crystal & symmetry & system & measured & functional & remark & result \\
\hline
In3GaAlAs5 & R3m & on the lattice of In3GaAlP5 & - & DFT-r2SCAN & - & mean electron effective mass 0.09 m_e \\
Co$_4$GePt & #187 & - & - & DFT-r2SCAN & doubtful: it includes the strain energy of another functional's geometry & formation energy 0.07 eV/atom \\
Ge3Si5 & Cmm2 & at 2 GPa & - & GW (G0W0@PBE) & - & computed smallest direct gap 0.781 eV \\
lithium gallate (LiGaO$_2$) & #33 & - & - & MACE-MPA-0 (machine-learned potential) & - & formation energy -2.17 eV/atom \\
BiSbSe2Te & - & sheet & - & DFT-PBE & - & electron affinity 4.61 eV \\
gallium nitride (GaN) & #194 & - & GaN (P63mc): volume = 11.52 Å³/atom (diffraction) & rev-vdW-DF2 & - & volume 15.8 Å³/atom \\
EuRu4P12 & Im-3 & - & - & MACE-MPA-0 (machine-learned potential) & without LO-TO splitting & highest zone-center phonon frequency 408 cm-1 \\
NbO$_8$Ti$_3$ & #12 & -0.75% biaxial strain parallel to (001) & - & DFT-PBE & - & largest spin moment on one atom 0.120 μB; energy relative to the unstrained cell 1.294 meV/atom; mean in-plane stress, positive in tension -2.200 GPa \\
Heusler AuCuZn$_2$ & - & uniaxial strain ε = +2% along [111] & - & DFT-PBE & - & density of states within about 0.2 eV of the Fermi level 0.247 states/eV per atom; mean Fermi velocity 13.50 10⁵ m/s \\
TiCoCuAl & Pmm2 & - & - & DFT-PBEsol & - & density of states within about 0.2 eV of the Fermi level 0.748 states/eV per atom; mean Fermi velocity 3.166 10⁵ m/s \\
GeSi2 & Imma & at 3 GPa & - & GW (G0W0@PBEsol) & - & computed smallest direct gap 1.371 eV \\
NbO$_4$V & #4 & - & - & PBEsol+U & - & net magnetic moment 0.33 μB/atom \\
TiV2NbO8 & Pmmm & - & - & SevenNet-l3i5 (machine-learned potential) & - & bulk modulus 224 GPa \\
SnTi$_3$ & #221 & - & - & DFT-PBEsol & - & density of states within about 0.2 eV of the Fermi level 1.374 states/eV per atom; shear modulus (Hill average) 37.03 GPa; Young's modulus (Hill average) 101.1 GPa; elastic constant C11 134.5 GPa; elastic constant C12 120.6 GPa; elastic constant C44 92.66 GPa \\
hexagonal In2GaAlO6 & P-6m2 & [0001] axis strained by +1.6%, remaining dimensions unchanged & - & MACE-MPA-0+D3(BJ) (machine-learned potential) & - & energy relative to the unstrained cell 2.520 meV/atom; uniaxial stress, positive in tension 4.341 GPa \\
α-quartz silica & - & +1% biaxial strain parallel to (11-20) & unstrained SiO2 (P3221): volume = 12.58 Å³/atom (298 K, diffraction) & DFT (LDA) & - & volume 11.6 Å³/atom \\